DFT-PBEsol predicts that monoclinic CoGe has a ΔE_f of -0.3 eV atom⁻¹.
PBE+D3(BJ) predicts that a neutral Mo vacancy (site 2 of 3) in Mo3ReS6Se2 (Cm) (24-atom cell, from the pure elements) (remark: doubtful: it relaxed to a cell whose proportions differ from the given one's by over 8%) has a defect formation energy of 5.5 eV.
DFT-r2SCAN predicts that a sheet of W2MoS3Se3 (remark: doubtful) has a VBM depth below vacuum of 5.6 eV.
WC predicts that Hf3Ta5C5 (Cm, #8) has a N(E) within ~0.4 eV of E_F of 0.398 states/eV per atom.
DFT (LDA) gives HfZr3Se2S6 (C2, #5) a volume per atom of 23 Å³/atom.
Tersoff (force field) predicts that Si9C (R3m, #160) has a C44 of 54.49 GPa.
PET-OMat-S (machine-learned potential) predicts that hcp Hf has a volume per atom of 22 Å³/atom. Experimentally, it has a volume of 22.35 Å³/atom (diffraction).
HSE06@PBE gives a neutral oxygen interstitial (O_i) in SnPtSSe3 (Pm, #6) (24-atom supercell) a calculated maximum bandgap in the neighbourhood of the Fermi energy of 0.660 eV and a calculated HOMO-LUMO energy gap ΔE_HL of 0.660 eV.
GFN1-xTB (tight binding) gives InGa3Al2P6 (C2, #5) a θ_D from the mean sound velocity of 380.3 K.
DFT-PBEsol gives ordered CdSe0.25S0.75 (P-43m, #215) a volume per atom of 26 Å³/atom.
DFT (LDA) gives a 2D slab of MoTe2 a WF of 4.7 eV.
DFT-PBEsol gives the (001) surface of orthorhombic LaScO3 (Pnma, #62) (film 5.6 angstroms in thickness) an average nearest-neighbor distance ⟨d_NN⟩ of 2.088 Å, a film thickness t from the outermost nuclear positions of 4.560 Å and a min. internuclear distance of 1.975 Å.
DFT-r2SCAN predicts that the (110) surface of Ra (Im-3m) (17.9 Å film) has a γ_surf of 0.3 J/m².
DFT-PBE predicts that a 2D slab of W3SSe5 has a calculated energy gap of 1.6 eV.
MACE-MPA-0 (machine-learned potential) gives BaSrHfTiO6 (F-43m, #216) a K_0 of 166 GPa.
DFT-PBEsol gives cubic BaZrO3 (Pm-3m, #221) a volume per atom of 15 Å³/atom. When it is measured, the volume is 14.73 Å³/atom (diffraction).
r²SCAN+rVV10 gives SrPbMgMoO6 (I-4, #82) a conduction-band effective mass of 1.19 m_0.
DFT-r2SCAN gives the (001) surface of marcasite FeTe2 (film 9.6 angstroms in thickness) (remark: doubtful) a calculated energy gap of 0.0 eV. Experimentally, bulk FeTe2 (Pnnm) has a band gap of 0.92 eV (thermal gap).
optB88-vdW gives ordered ZnSe0.75Te0.25 (Amm2, #38) a conduction-band effective mass of 0.07 m_0.
DFT-r2SCAN predicts that ZnCdSn2As2P2 (P1) has a volume per atom of 25 Å³/atom.
PET-OMAD-S (machine-learned potential) predicts that the (110) surface of LiMg2Ga (Fm-3m) (9.2 Å film) has a γ_surf of 0.6 J/m².
DFT-PBE predicts that a (100) thin film of NbWO4 (film thickness ca. 11 Å, Miller indices {110} in the underlying tetragonal lattice, Se substitution at the outermost O positions) has a N(E) within ~0.2 eV of E_F of 0.529 states/eV per atom.
DFT-PBEsol gives GdZnSi (P-6m2) an a of 4.089 Å, a lattice constant c of 4.023 Å, a ρ of 7.147 g/cm3, an average nearest-neighbor distance ⟨d_NN⟩ of 2.608 Å and a min. internuclear distance of 2.361 Å.
DFT-r2SCAN gives the (001) surface of MoCo2B4 (Immm, #71) (film 18.5 angstroms in thickness) an average nearest-neighbor distance ⟨d_NN⟩ of 1.924 Å, a film thickness t from the outermost nuclear positions of 16.76 Å and a min. internuclear distance of 1.783 Å.
MACE-MPA-0 (machine-learned potential) predicts that the (100) surface of Al5As2Sb3 (I-4m2) (4.2 Å film) has a γ_surf of 0.5 J/m².
PBE+D3(BJ) predicts that a 2D slab of CuI (P3m1, #156) (3-layer-thick film) has an average nearest-neighbor distance ⟨d_NN⟩ of 2.607 Å, a distance between the outermost atomic planes of 18.16 Å and an average layer-to-layer distance of 7.135 Å.
DFT (LDA) predicts that the (001) surface of rutile-type SiO2 (film 8.1 angstroms in thickness) has an E_vac − E_CBM of 4.5 eV. In the lab, SiO2 (amorphous) shows an electron affinity of 0.9 eV (300 K, approximate).
PBEsol+D3 gives an antimony atom occupying an arsenic lattice site (Sb_As) (site 2 of 3) in Ga4AlP2As3 (Cm, #8) (on 1 of 9 sublattice sites) (remark: doubtful: it includes the strain energy of another functional's geometry) a substitutional energy of 0.6 eV.
DFT-PBEsol predicts that the (110) surface of RuNiAl2 (P4/mmm, #123) (film 6.3 angstroms in thickness) has a N(E) within ~0.2 eV of E_F of 0.487 states/eV per atom.
rVV10 gives the (11-20) surface of Y2Pt2BiSb (R3m, #160) (film 9.4 angstroms in thickness) (remark: doubtful: it includes the strain energy of another functional's geometry) a γ_surf of 1.2 J/m².
DFT-r2SCAN gives a phosphorus atom occupying a sulfur lattice site (P_S) in ordered PbS0.5Se0.5 (P4/nmm, #129) (12.5% P-doped) an a of 4.280 Å, a lattice constant c of 12.17 Å, an average nearest-neighbor distance at the 6-coordinate dopant site of 2.934 Å and a relative change in volume per atom of -0.880 %.
LAK predicts that PdPBr (P2_12_12_1, #19) (remark: doubtful: it includes the strain energy of another functional's geometry) has a ΔE_f of -0.2 eV atom⁻¹.